formula	space group	system	measured	functional	result
Ba3La2Sc5O13	P4/mmm	-	-	r²SCAN	shear modulus 72 GPa; Young's modulus 184 GPa
Ga2HfSe4	P3m1	-	-	HSE06	calculated band gap 1.38 eV
FeMg2N6Ti3	Imma	-	-	r²SCAN	largest atomic moment 3.44 μB; magnetisation 0.00 T; size of the spin polarisation at Fermi level 0.00 %; lead of parallel spins over the best other order -30 meV per magnetic atom
CdP2Sn chalcopyrite	-	-	band gap = 1.17 eV, band gap = 1.17 eV (chalcopyrite, 298 K, direct)	QSGW with the vertex	band gap by QSGW with the vertex 1.20 eV; least direct gap by QSGW with the vertex 1.20 eV
Br2Pb	Pca2_1	-	-	HSE06+D3	magnetic moment 0.00 μB/atom
PdPtAg	P-3m1	(0001) surface, slab: large	-	r²SCAN	adsorption energy of O by r2SCAN 2.29 eV; adsorption energy of OOH by r2SCAN 4.01 eV; adsorption energy of O less that of OOH by r2SCAN -1.72 eV
C3Hf3NaS2Ta	R3m	-	-	r²SCAN	formation energy -1.26 eV/atom
Cu3Hg2Nb4	I4/mmm	-	-	r²SCAN	formation energy 0.20 eV/atom
Pd3Te2	Cmcm	-	-	GGA-PBEsol	bulk modulus 128 GPa
B14O(11-20) surface	R3m	-	-	r²SCAN	ionization potential 5.31 eV
Al2InSb3	Imm2	-	-	r2SCAN+rVV10	bulk modulus 53 GPa
AsFe4Ge	P-62m	-	-	r²SCAN	magnetic moment 1.69 μB/atom